Experiment gives NaOH (P21/m) a volume of 10.98 Å³/atom (diffraction).
Q: What does GGA-PBE give for hexagonal NaOH (space group No. 176)?
A: The volume is 15 A^3/atom.

Q: What does r2SCAN+U give for Rb2LiCeF6 (space group Fm-3m)?
A: The formation energy per atom is -3.5 eV atom⁻¹.

Experiment gives Pt3Sn (Pm-3m) a formation enthalpy of -200 kJ/mol (give or take 0.022, at 298 K, by direct calorimetry).
Task: estimate the GGA-PBE result for L12 Pt3Sn (space group Pm-3m).
Answer: formation energy per atom -0.4 eV atom⁻¹

Q: What does r2SCAN+U give for tetragonal AlV₂O₄ (space group No. 141)?
A: The current spin polarization P (maximized over direction) is 89 %, the largest altermagnetic band splitting is 0.98 eV and the average altermagnetic (AM) splitting of opposite-spin bands is 0.094 eV.

Task: estimate the GGA-PBEsol result for tetragonal Li₄SiS₄ (space group No. 137).
Answer: volume 19 A^3/atom

Task: estimate the r²SCAN result for Heusler Rh₂MnAl.
Answer: largest local moment 3.88 Bohr magnetons, μ_0M_s 0.00 T, unsigned degree of spin polarisation at EF 0.0 % and energy of the lowest non-ferromagnetic order relative to the ferromagnetic state -20.1 meV per magnetic atom

Q: What does r2SCAN+U give for monoclinic Fe₅Ti₃O₁₄ (space group No. 8)?
A: The formation energy per atom is -2.3 eV atom⁻¹.

Task: estimate the GGA-PBE result for V2MnBC2 (space group Cmcm).
Answer: calculated bandgap energy 0.0 eV